DFT results

crystal	space group	system	method	result	experiment
TiSrO3	P4/mbm	+1.6% biaxial strain in the (110) plane	DFT (PBEsol)	lattice constant a 5.529 Å; lattice constant c 3.958 Å; density 5.037 g/cm³; mean distance to the nearest neighbour 2.116 Å; shortest distance from O to its first shell of neighbours 1.930 Å; longest distance from O to its first shell of neighbours 1.979 Å	unstrained TiSrO3 (perovskite, cubic, Pm-3m): density = 5.116 g/cm³ (298 K, X-ray)
TaLi7O6	R3	-	DFT (PBEsol)	lattice constant a 5.532 Å; lattice constant c 14.56 Å; density 4.204 g/cm³; mean distance to the nearest neighbour 1.919 Å	-
C11b CuHf2	-	-	DFT (PBEsol)	lattice constant a 3.134 Å; lattice constant c 11.01 Å; density 12.92 g/cm³; mean distance to the nearest neighbour 2.803 Å; shortest distance from Cu to its first shell of neighbours 2.803 Å; longest distance from Cu to its first shell of neighbours 3.134 Å	a = 3.17, c = 11.133 Å (diffraction)
Tl3Zn3Nd2	Pmmm	+1.6% biaxial strain in the (010) plane	DFT (PBE)	lattice constant a 4.590 Å; lattice constant b 4.616 Å; lattice constant c 9.539 Å; density 9.020 g/cm³; mean distance to the nearest neighbour 3.216 Å; shortest distance from Zn to its first shell of neighbours 3.173 Å	-